CsSbF6 (R-3): calculated and measured properties

### Lattice constant c
| source | value | notes |
|---|---|---|
| experiment | 8.261 Å | diffraction |
| DFT-LDA | 7.738 Å | calculated |
| DFT (PBEsol) | 8.077 Å | calculated |
| DFT (PBE) | 8.36 Å | calculated |

### Lattice constant a
| source | value | notes |
|---|---|---|
| experiment | 7.904 Å | diffraction |
| DFT-LDA | 7.568 Å | calculated |
| DFT (PBEsol) | 7.919 Å | calculated |
| DFT (PBE) | 8.154 Å | calculated |

### Volume
| source | value | notes |
|---|---|---|
| experiment | 18.62 Å³/atom | diffraction |
| optB86b-vdW | 17.97 Å³/atom | calculated |
| SevenNet-l3i5 (machine-learned potential) | 19.67 Å³/atom | calculated |
| r2SCAN meta-GGA | 18.09 Å³/atom | calculated |
| PET-OMAD-S (machine-learned potential) | 18.87 Å³/atom | calculated |
| PW91 | 19.13 Å³/atom | calculated |
| r2SCANh | 18.04 Å³/atom | calculated |
| PBE0 | 19.89 Å³/atom | calculated |
| DFT (PBEsol) | 18.28 Å³/atom | calculated |
| RPBE | 22.17 Å³/atom | calculated |
| HSE06 hybrid DFT | 19.89 Å³/atom | calculated |
| r2SCAN+rVV10 | 17.12 Å³/atom | calculated |
| revPBE+D3 | 19.18 Å³/atom | calculated |
| DFT-LDA | 15.99 Å³/atom | calculated |
| DFT (PBE) | 20.36 Å³/atom | calculated |